Simulation summary

At the PBE0 level, NaCON (space group R-3c, No. 167) shows a calculated band gap of 7.19 eV. In experiments on it, the optical gap is 5.06 eV (powder, UV/Vis absorption edge). According to HSE06, SnSbSF3 (space group Pm, No. 6) has a calculated band gap of 3.05 eV. According to HSE06, GeSi2O6 (space group P21/c) has a calculated band gap of 6.49 eV. According to HSE06, CsAuBrCl2 (space group I4/mcm) has a calculated band gap of 0.00 eV.